## kesterite Cu2ZnSiTe4
hybrid DFT (HSE06) results
computed direct band gap: 1.45 eV
observed: Cu2ZnSiTe4 (tetragonal, I-42m): band gap = 1.47 eV

## Y3InO6 (Ia-3)
hybrid DFT (HSE06) results
computed direct band gap: 4.06 eV
observed: Y1.5In0.5O3 (alloy, Ia-3): band gap = 4.7 eV (film, UV-vis transmission)

## orthorhombic SrTb2Se4 (Pnma)
hybrid DFT (HSE06) results
remark: 4f levels left out
computed direct band gap: 2.18 eV

## tetragonal TlSe (I4/mcm)
hybrid DFT (HSE06) results
computed direct band gap: 1.08 eV
observed: smallest direct gap = 1.05 eV (along c, polarised optical measurement)

## tetragonal ordered Mg0.5Hg0.5Te (I-42d)
r2SCANh results
computed direct band gap: 1.70 eV
computed fundamental gap including spin–orbit effects: 1.44 eV
mass density: 5.78 g/cc
formation energy with respect to competing phases: 11 meV atom⁻¹

## trigonal K3I2Br (P-3m1)
hybrid DFT (HSE06) results
computed direct band gap: 4.86 eV

## Zn2BeO3 (Cmc21)
hybrid DFT (HSE06) results
computed direct band gap: 3.94 eV
mass density: 5.26 g/cc
formation energy with respect to competing phases: 28 meV atom⁻¹

## orthorhombic ScSbSe3 (Pnma)
HSE06+D3 results
computed direct band gap: 1.68 eV
mass density: 5.43 g/cc
formation energy with respect to competing phases: 6 meV atom⁻¹